{"formula": "rutile WO₂", "xc": "DFT (PBEsol)", "density of states N(E) averaged over approximately EF ± 0.2 eV [states/eV per atom]": 0.253}
{"formula": "cubic perovskite BaMoO3", "sg": "Pm-3m", "xc": "AM05", "density of states N(E) averaged over approximately EF ± 0.2 eV [states/eV per atom]": 0.365}
{"formula": "YSc₂Al₂N₅", "sg": "R3m, no. 160", "case": "at a pressure of 1.5 GPa", "xc": "DFT (LDA)", "remark": "doubtful: the gap is so narrow that the bands may be inverted", "electron effective mass [m₀]": 0.31}
{"formula": "Cs₂HgSe", "sg": "P4/mmm, no. 123", "case": "P4/mmm atomic arrangement with 33% mixed pairs", "xc": "DFT (PBE)", "remark": "doubtful: it includes the strain energy of another functional's geometry", "energy relative to the ordered Fm-3m structure [meV/atom]": 115.7}
{"formula": "SnS₂", "sg": "Fd-3m, no. 227", "xc": "DFT (LDA)", "computed lowest direct bandgap [eV]": 1.027, "measured": "SnS2 (CdI2 type (C6), P-3m1): smallest direct gap 2.88 eV (direct transition, optical absorption)"}
{"formula": "AgCu₂AuSn₂", "sg": "I4mm, no. 107", "case": "at a pressure of 4.5 GPa", "xc": "DFT (PBEsol)", "cell volume per atom [Å³ per atom]": 17.1}
{"formula": "CoPtAl₂", "sg": "Fm-3m, no. 225", "case": "constrained to the CoNiAl₂ lattice", "xc": "DFT (r2SCAN)", "C12 [GPa]": 241.4, "C44 [GPa]": 171.8, "max. atomic spin moment ms [μ_B]": 1.171, "Poisson's ratio (Voigt–Reuss–Hill average)": 0.309, "isotropic aggregate VP [km/s]": 6.583, "polycrystalline transverse sound velocity [km/s]": 3.458}
{"formula": "Cs₂PbGeCl₆", "sg": "P4/mmm, no. 123", "xc": "DFT (PBE)", "electron effective mass [m₀]": 0.29}
{"formula": "Ba2TiSi2O8", "sg": "P4bm", "case": "-1.5% biaxial strain in the (100) plane", "xc": "rigid-ion Morse (force field)", "cell volume per atom [Å³ per atom]": 14.4, "measured": "unstrained Ba2TiSi2O8 (P4bm): volume 14.57 Å³/atom (diffraction)"}
{"formula": "AuAlI₄", "sg": "R-3m, no. 166", "case": "at a pressure of 1 GPa", "xc": "PBE+D3(BJ)", "computed Eg [eV]": 0.00}
{"formula": "Li₂H₂OS", "sg": "Pm, no. 6", "xc": "HSE06@PBE", "computed Eg [eV]": 4.21}
{"formula": "Sc₂AlN₃", "sg": "Immm, no. 71", "case": "(001) biaxial strain, ε = -3%", "xc": "r2SCAN+rVV10", "electron effective mass [m₀]": 0.33}
{"formula": "WC-type VN", "xc": "PET-OMAD-S (machine-learned potential)", "lowest zone-center optical phonon frequency (negative if imaginary) [cm⁻¹]": 578.1}
{"formula": "AuGaO₂", "sg": "P3m1, no. 156", "xc": "SevenNet-0 (machine-learned potential)", "cell volume per atom [Å³ per atom]": 13.9}
{"formula": "V3WO8", "sg": "P1", "case": "on the lattice of Hf3WO8", "xc": "HSE03", "computed Eg [eV]": 1.06}
{"formula": "ZrNb₅CN₅", "sg": "P4mm, no. 99", "case": "uniaxial [001] strain of +1.6%", "xc": "DFT (r2SCAN)", "computed Eg [eV]": 0.00}
{"formula": "CoPd3Ni2Si3", "sg": "P3m1", "xc": "DFT (LDA)", "density of states N(E) averaged over approximately EF ± 0.2 eV [states/eV per atom]": 0.430}
{"formula": "Heusler LaAg₂In", "xc": "LAK", "density of states N(E) averaged over approximately EF ± 0.2 eV [states/eV per atom]": 0.334, "mean Fermi speed [10⁵ m/s]": 6.793}
{"formula": "tetragonal PbTiO3", "sg": "P4mm", "xc": "GW (G0W0 from PBE)", "computed lowest direct bandgap [eV]": 3.911}
{"formula": "In3GaSe2S2", "sg": "P3m1", "case": "-1.5% biaxial strain in the (0001) plane", "xc": "PET-OMat-S+D3(BJ) (machine-learned potential)", "cell volume per atom [Å³ per atom]": 26.1}
{"formula": "InGa₅N₆", "sg": "Cm, no. 8", "xc": "HSE06@PBE", "computed lowest direct bandgap [eV]": 2.386}
{"formula": "Pd₂GeBi", "sg": "Cm, no. 8", "case": "uniaxial [100] strain of +0.5%", "xc": "DFT (PBE)", "unit-cell edge length a [Å]": 7.088, "length of lattice vector b [Å]": 8.501, "c-axis length [Å]": 5.421, "density [g/cm^3]": 10.56, "average nearest-neighbor distance [Å]": 2.714, "shortest Ge nearest-neighbour distance [Å]": 2.632}
{"formula": "Co₂Cu₃", "sg": "R-3m, no. 166", "xc": "DFT (PBEsol)", "total magnetic moment per atom [Bohr magnetons per atom]": 0.63}
{"formula": "Zn₄SnSe₅", "sg": "I4/mmm, no. 139", "xc": "DFT (PBEsol)", "density of states N(E) averaged over approximately EF ± 0.2 eV [states/eV per atom]": 0.194}
{"formula": "WMoAl10", "sg": "P312", "case": "+1% biaxial strain in the (0001) plane", "xc": "DFT (PBE)", "density of states N(E) averaged over approximately EF ± 0.4 eV [states/eV per atom]": 0.196}
{"formula": "In₂AlSb₃", "sg": "I-4m2, no. 119", "xc": "DFT (PBE)", "bulk modulus B [GPa]": 40}
{"formula": "NiSnCl6", "sg": "R3", "xc": "DFT (LDA)", "remark": "doubtful", "electron effective mass [m₀]": 3.50}
{"formula": "Ti2Se3S", "case": "sheet, +1.5% biaxial strain in its plane", "xc": "PBE+rVV10L", "strain energy [meV/atom]": 4.732, "mean in-plane stress (σxx + σyy)/2 (negative in compression) [N/m]": 1.476}
{"formula": "BeF₂", "sg": "Fm-3m, no. 225", "xc": "DFT (PBE)", "relative total energy (P3121 phase taken as zero) [meV/atom]": 916.6}
{"formula": "Sn3PbS2Se2", "case": "sheet, +3% biaxial strain in its plane", "xc": "DFT (PBEsol)", "strain energy [meV/atom]": 12.46, "mean in-plane stress (σxx + σyy)/2 (negative in compression) [N/m]": 1.484}
{"formula": "CsCl-type CoSi", "xc": "DFT (PBE)", "cell volume per atom [Å³ per atom]": 10.8}
{"formula": "ω-Ti", "xc": "DFT (PBE)", "density of states N(E) averaged over approximately EF ± 0.2 eV [states/eV per atom]": 0.980, "mean Fermi speed [10⁵ m/s]": 2.190}